Formula	Space group	Case	experimental value	Theory	Remark	Bulk modulus B [GPa]
Sr₄AuHg₃	Pmm2	-	-	SevenNet-0 (machine-learned potential)	-	29
LuWO₄	Cmmm	-	-	PBEsol	-	201
YTaGe	I4/mmm	-	-	PET-MAD-S 1.6 (machine-learned potential)	-	89
zinc zirconate	R3c	keeping the ZnTiO₃ lattice	-	PET-OMat-S (machine-learned potential)	-	258
ordered In₀.₈Ga₀.₂N	R3̄m	-	-	MACE-MPA-0 (machine-learned potential)	-	177
La₂LuSn₂	Immm	keeping the La₂ScSn₂ lattice	-	HSE06	-	68
LuSc₅SiSe₃S₂	Cm	-	-	PET-OMat-S (machine-learned potential)	-	81
Ag	Fm-3m	-	bulk modulus 103.8 GPa (300 K, adiabatic)	PET-OMat-S (machine-learned potential)	-	87
BaPdZn₃	Pm3̄m	-	-	HSE06	-	54
Cs₃Cl₂Br	P6̄m2	-	-	LDA	-	19
ordered Cd₀.₃₇₅Hg₀.₆₂₅S₀.₅Se₀.₅	P3m1	-	-	Stillinger-Weber (force field)	-	59
PbVNO₂	P4/mmm	-	-	CHGNet 0.3.0 (machine-learned potential)	-	163
Fe₃Mn₂Ni₅	P3m1	-	-	MACE-MPA-0 (machine-learned potential)	-	173
BaPd2Ga	Pmmn	-	-	SevenNet-l3i5 (machine-learned potential)	-	51
ZrGeO4	R-3m	-	ZrGeO4 (I41/a): bulk modulus 238 GPa (high-pressure angle-dispersive powder X-ray diffraction)	MACE-MPA-0 (machine-learned potential)	-	212
NiPd₂Fe	P4/mmm	-	-	PBEsol	-	203
Ta2W5	R-3m	-	-	r2SCAN	-	286
H₄SnNCl₃	R3	-	-	rev-vdW-DF2	-	16
CdIn4P4S	R3m	-	-	PET-OMat-S (machine-learned potential)	-	57
Zr5Zn2Al	I4/mmm	-	-	PBEsol	-	108
CrCo₃	I4/mmm	-	-	SevenNet-0 (machine-learned potential)	-	176
tungsten mononitride	P6₃mc	-	WN (P-6m2): bulk modulus 383 GPa	PBEsol	-	321
Mn₅Fe	Cmmm	-	-	PBEsol	doubtful: the run may have ended in a false, metastable or unconverged electronic or spin state	200
TiRu₃Al₅	Imm2	-	-	SevenNet-l3i5 (machine-learned potential)	-	135